Simulation summary

Crystal; Space group; Case; experimental value; Theory; Volume per atom [Å³/atom]
SnMg3Hf4O12; Im-3; -; -; PBEsol; 12
silver copper tin antimonide Ag7Cu5Sn3Sb; Pmm2; -; -; PBE; 18
NbW2CN2; P3m1; -; -; r2SCAN; 13
scandium yttrium nitride Sc2YN3; P-3m1; -; -; PBEsol; 12
MgCd3S2Se2; Amm2; +2.4% biaxial strain in the (010) plane; -; PBE+D3(BJ); 27
ZrPI; P3m1; -; -; PBE+D3(BJ); 26
potassium nickel fluoride KNi3F7; Imma; -; -; PBE+U; 13
silica (SiO2); Pna21; -1.5% uniaxial strain along [001]; unstrained SiO2 (P3221): volume 12.56 Å³/atom (diffraction); non-SCC DFTB (tight binding); 14
lead tin sulfide PbSnS2; Pmc21; -; -; rev-vdW-DF2; 25
indium gallium telluride InGaTe2; I222; +2% uniaxial strain along [100]; -; PBE; 31
Ta-W-Nb compound TaW4Nb3; Cmmm; -; -; PBEsol; 16
Pb2OFCl; Cmme; +1.6% biaxial strain in the (001) plane; unstrained Pb2OFCl (Cmme): volume 20.61 Å³/atom (diffraction); PBE; 23
Li2NbBiO6; R-3; -; -; SevenNet-0 (machine-learned potential); 12
Ga10P8SbAs; Pm; -; -; PET-MAD-S 1.6+D3(BJ) (machine-learned potential); 21
TiNi; R-3m; at 9 GPa; TiNi (P21/m) at ambient pressure: volume 13.64 Å³/atom (diffraction); PET-OMAD-S (machine-learned potential); 12
NaSbTe2; P3m1; -; -; PBEsol; 38